orthorhombic Tl4Hg3F4 (Pmm2) by HSE06 -> calculated minimum direct band gap 1.41 eV
rhombohedral SbSiTe3 (R-3) by r2SCAN+D4 -> ρ 5.40 g/cm³
rhombohedral MgTeCl6 (R3) by r2SCAN+rVV10 with independent particles and G0W0's gap -> high-frequency dielectric constant ε_∞ in the independent-particle approximation 3.94, Abbe's number 21.2, polarization anisotropy of the absorption onset 0.00 eV, theoretical maximum solar cell efficiency for a film 500 nm thick 0.0 %, α(230 nm) 114.51 per μm
Sn4P3S (Pm-3m) by r²SCAN -> logarithmic average phonon frequency ω_log in r2SCAN 17.0 meV, intrinsic London penetration depth calculated with r²SCAN 43 nm, coherence length ξ of the defect-free superconductor calculated with the r2SCAN functional 92 nm, spread of SC gap Δ(k) over the FS, r2SCAN 31 %, λ_ep⟨(ħω)²⟩ with the r²SCAN functional 302 meV²
monoclinic H2OF3 (C2) by the Bethe-Salpeter equation for an X-ray absorption spectrum (on r2SCAN's bands) -> Bethe–Salpeter O 1s photoabsorption cross section at the lowest-energy peak 7.007 Mb
tetragonal Ra2SrF6 (I4/mmm) by HSE06 -> cell volume per atom 19.9 Å^3/atom
half-Heusler TiPdSb, compare: mixture by RPBE against the same mixture -> RPBE formation energy with respect to the mixture of competing phases 97 meV atom⁻¹
palladinite (PdO) by r2SCAN+rVV10 -> cell volume per atom 12.4 Å^3/atom [experimental value: volume = 12.23 Å³/atom (diffraction)]
tetragonal NiPt2Zn (P4/mmm) by r²SCAN -> ρ 15.67 g/cm³, decomposition energy ΔE_d (compound minus competing phases) 18 meV atom⁻¹, cohesive energy (E_coh) 4.74 eV per atom, Fermi-level density of states 0.54 per eV per atom
tetragonal Tl4SiO4 (P4_2/n) by r²SCAN -> m_e* 1.12 m_e
delafossite CuGaO2 by DD-r2SCANH with spin-orbit coupling -> excess of the smallest direct bandgap over the fundamental bandgap at the DD-r2SCANH level 1.30 eV
trigonal MnSbTe2Br (P3m1) by r2SCAN+rVV10, averaged at 300 K -> mean hole effective mass m_h* 0.78 m_e
cubic BaSrHfSnO6 (F-43m) by HSE06 -> calculated minimum direct band gap 5.87 eV, ρ 7.36 g/cm³, decomposition energy ΔE_d (compound minus competing phases) 19 meV atom⁻¹
tetragonal LiBa2YPb2 (P-4m2) by PBE -> calculated bandgap energy 0.00 eV
orthorhombic TlTaS3 (Pnma) by r²SCAN -> cell volume per atom 23.8 Å^3/atom [experimental value: volume = 22.97 Å³/atom (diffraction)]
monoclinic CsWO3(OH) (P2_1/c) by PBEsol -> total magnetic moment per atom 0.00 Bohr magnetons per atom
orthorhombic TaPt2 (Cmcm) by r²SCAN -> ρ 19.62 g/cm³, decomposition energy ΔE_d (compound minus competing phases) -77 meV atom⁻¹, cohesive energy (E_coh) 7.26 eV per atom, Fermi-level density of states 0.35 per eV per atom
Hf2N2S (P-3m1) by r2SCAN+rVV10 -> total magnetic moment per atom 0.00 Bohr magnetons per atom
Li5Zn2P3 (P3m1) by r²SCAN -> ρ 2.96 g/cm³, decomposition energy ΔE_d (compound minus competing phases) 24 meV atom⁻¹, cohesive energy (E_coh) 2.79 eV per atom
KFeSe2 (C2/m) by HSE06 -> calculated bandgap energy 2.02 eV
Heusler DyAg2In by r²SCAN -> cell volume per atom 20.8 Å^3/atom [experimental value: volume = 20.27 Å³/atom (diffraction)]
cubic NiGa (P2_13) by PBEsol, quasi-harmonic to first order -> mean linear thermal expansivity at 300 K calculated with the PBEsol functional 12.6 ppm/°C, linear thermal expansivity α averaged from 300 K to 1000 K using the PBEsol functional 13.3 ppm/°C, average Grüneisen parameter at 300 K (PBEsol) 1.91, thermal pressure coefficient αK_T at 300 K (PBEsol) 6.12 MPa/K [experimental value: NiGa (Pm-3m): linear thermal expansion coefficient = 15.7 10⁻⁶/K (293 K, provisional recommended values)]
tetragonal BaPt2Al2 (I4/mmm), wavelength: 633, thickness: 10 by PBEsol -> spectrally averaged (400–700 nm) volume-normalised absorption of a small nanosphere in water 27.0 μm² per μm³, spectrally averaged (700–1350 nm) volume-normalised absorption of a small nanosphere in water 4.2 μm² per μm³, mean interband contribution to Im ε between 800 and 2500 nm 36.9
rhombohedral Ni4H5 (R-3m) by r²SCAN -> total magnetic moment per atom 0.00 Bohr magnetons per atom
α-Li3VF6 by r2SCAN+U (remark: the magnetic order is undecided) -> max. atomic moment 1.53 Bohr magnetons, magnetization 0.23 T, E(lowest non-FM order) − E(FM) 0.0 meV per magnetic atom
K4Hf3Se14 (C2/c) by r2SCAN+rVV10 -> ρ 4.80 g/cm³, cohesive energy (E_coh) 4.06 eV per atom
tetragonal LiZr2RhIn2 (P4/mmm) by PBEsol -> ρ 7.74 g/cm³, Fermi-level density of states 1.05 per eV per atom
Al5GeSb4 (I-4) by r2SCAN+rVV10 -> ΔE_f -0.13 eV per atom
monoclinic NiSi2P3 (Cm) by r²SCAN -> ρ 3.36 g/cm³, decomposition energy ΔE_d (compound minus competing phases) 19 meV atom⁻¹, cohesive energy (E_coh) 4.33 eV per atom, Fermi-level density of states 0.21 per eV per atom
monoclinic RbSbS2 (C2/c), gap: own, wavelength: 589, thickness: 500 by r2SCAN with independent particles and r2SCAN's gap, where absorption reaches 1 per μm (remark: by direct transitions alone, 0.22 eV above the indirect gap) -> threshold energy hν for an absorption coefficient of 1 per micron 2.22 eV
tetragonal Th3In (P4_122) by r²SCAN -> ρ 11.06 g/cm³, decomposition energy ΔE_d (compound minus competing phases) 94 meV atom⁻¹, cohesive energy (E_coh) 5.18 eV per atom, Fermi-level density of states 1.07 per eV per atom
rhombohedral LaYCF (R3m) by r²SCAN -> total magnetic moment per atom 0.00 Bohr magnetons per atom